Calculations on Mo$_2$Ti$_3$ (R-3m, No. 166) (+2% (0001) biaxial strain) with r²SCAN yield a density of states within about 0.2 eV of the Fermi level of 1.193 states/eV per atom, an energy relative to the unstrained cell of 11.59 meV/atom and a mean in-plane stress, positive in tension of 5.524 GPa.
Calculations on AgAu$_4$Ni (P4/mmm, No. 123) with r²SCAN yield a lattice constant a of 2.904 Å, a lattice constant c of 11.58 Å, a density of 16.23 g/cm³, a mean distance to the nearest neighbour of 2.768 Å, a shortest distance from Ni to its first shell of neighbours of 2.633 Å and a longest distance from Ni to its first shell of neighbours of 2.904 Å.
With PET-MAD-S 1.6 (machine-learned potential), we obtain for GaAl3N2Sb2 (P-4m2) a lowest optical phonon at the zone centre (negative if imaginary) of -29.89 cm⁻¹.
With GGA-PBEsol, we obtain for La$_2$Pd$_2$PBiO$_2$ (P4mm, No. 99) a density of 8.301 g/cm³, a mean distance to the nearest neighbour of 2.414 Å, a lattice constant a of 4.201 Å, a lattice constant c of 8.645 Å and a mean distance from the Bi site to its 4 nearest neighbours of 2.735 Å.
With GGA-PBEsol, we obtain for TiWCN (R3m, No. 160) (at 7.5 gigapascals) a calculated band gap of 0.00 eV.
With PET-OMAD-S+D3(BJ) (machine-learned potential), we obtain for ordered Mg$_{0.5}$Cd$_{0.5}$Te (P-4m2, No. 115) (+1.2% (001) biaxial strain) an energy relative to the unstrained cell of 0.844 meV/atom and a mean in-plane stress, positive in tension of 0.367 GPa.
Calculations on GaNaFr$_2$Cl$_3$F$_3$ (Fmm2, No. 42) with optB88-vdW yield an electron effective mass of 0.48 electron masses.
With HSE, we obtain for InLa$_2$Si (Fm-3m, No. 225) (remark: doubtful: it includes the strain energy of another functional's geometry) a formation energy of -0.47 eV per atom.
With GFN1-xTB (tight binding), we obtain for 2H-WSe$_2$ (P6$_3$/mmc, No. 194) a volume of 18.9 Å³ per atom. In experiments on WSe2 (P63/mmc), the volume is 20.15 Å³/atom (diffraction).
With r²SCAN, we obtain for MgSrRb$_2$Sb$_2$ (P-4m2, No. 115) an electron effective mass of 0.17 electron masses.
With r²SCAN, we obtain for InScS$_2$ (R3m, No. 160) a calculated smallest direct gap of 1.765 eV.
Calculations on CaGe$_4$O$_9$ (C2, No. 5) (+0.5% (010) biaxial strain) with r²SCAN yield an energy relative to the unstrained cell of 0.448 meV/atom and a mean in-plane stress, positive in tension of 1.182 GPa.
Calculations on Cs3SeO4H (P-43m) with LDA yield a lowest optical phonon at the zone centre (negative if imaginary) of 17.04 cm⁻¹, a mean electronic relative permittivity of 2.987, a long-wavelength refractive index (mean over directions) of 1.728 and a birefringence (extraordinary less ordinary index) of 0.000.
With HSE, we obtain for MnRu$_2$Nb (Fm-3m, No. 225) a volume of 14.8 Å³ per atom.
Calculations on ordered Zn$_{0.2}$Cd$_{0.8}$S$_{0.6}$Te$_{0.4}$ (P1, No. 1) with r²SCAN yield a mean distance from Cd to its 4 nearest neighbours of 2.674 Å.
With HISS+SOC, we obtain for Al$_5$Co$_4$Ta (P4/mmm, No. 123) a calculated band gap of 0.00 eV.
Calculations on K2HgSnSe4 (I-42m) (+3% biaxial strain in the (001) plane, other dimensions held) with HSE yield a lowest optical phonon at the zone centre (negative if imaginary) of 36.87 cm⁻¹.
Calculations on CuZn2Al (I-4m2) with TM yield a density of states within about 0.2 eV of the Fermi level of 0.318 states/eV per atom and a mean Fermi velocity of 10.59 10⁵ m/s.
With HSE, we obtain for ZnO (sheared by +6.75% between the [0001] and [1-100] axes) a calculated band gap of 2.44 eV. When unstrained ZnO (adamantine, P63mc) is measured, the band gap is 3.3 eV (300 K).
With r²SCAN, we obtain for SrO2 (C2/c) (-2.25% biaxial strain in the (001) plane) a lowest optical phonon at the zone centre (negative if imaginary) of 107.0 cm⁻¹.
With SevenNet-l3i5 (machine-learned potential), we obtain for AuBaGe$_3$ (I4mm, No. 107) a formation energy of -0.45 eV per atom.
Calculations on MgNiRuZr (F-43m, No. 216) with r²SCAN yield an electron-phonon coupling constant λ of 0.116 and an electrons' mean free path at 300 K of 16.75 nm.
With HISS, we obtain for 1T-VSe$_2$ (P-3m1, No. 164) a magnetic moment of 0.46 μB per atom.
With HSE, we obtain for Cd2SnO4 (Pbam) (+1.2% biaxial strain in the (100) plane) a volume of 12.8 Å³ per atom. Experiment gives unstrained Cd2SnO4 (Pbam) a volume of 12.51 Å³/atom (diffraction).
Calculations on ZnRh$_2$Ge (P4/mmm, No. 123) with LDA yield a density of states within about 0.2 eV of the Fermi level of 0.371 states/eV per atom and a mean Fermi velocity of 4.545 10⁵ m/s.
Calculations on Cs2BaCa2Se4 (C2/m) with r²SCAN (remark: doubtful) yield a hole mass (harmonic mean over directions) of 1.442 m_e.
Calculations on RhIrMo$_2$ (I4/mmm, No. 139) with r²SCAN yield a resistivity from phonons at 300 K (in the basal plane) of 7.245 μΩ cm, a resistivity from phonons at 300 K (along c) of 7.497 μΩ cm, an electron-phonon coupling constant λ of 0.380 and an electrons' mean free path at 300 K of 12.76 nm.
With HSE, we obtain for Al$_2$BiLaO$_6$ (Imm2, No. 44) (uniaxial ε_[100] = +3%, ε$_⊥$ = 0) (remark: without LO-TO splitting) a highest zone-center phonon of 746 cm⁻¹.
With r²SCAN, we obtain for SnZnAg$_2$STe$_3$ (Cm, No. 8) a volume of 29.6 Å³ per atom.
Calculations on Rb$_3$CsTeHI (Imm2, No. 44) (sheared by +4.5% between the [100] and [010] axes) with r²SCAN yield a calculated smallest direct gap of 2.536 eV.
With HSE, we obtain for TiSnF$_6$ (Fm-3m, No. 225) a formation energy of -3.11 eV per atom.
Calculations on Sn$_2$Co$_2$ZrLa (P-3m1, No. 164) (using the LaZrCo$_2$Ge$_2$ cell parameters) with LDA yield a density of states within about 0.2 eV of the Fermi level of 0.565 states/eV per atom.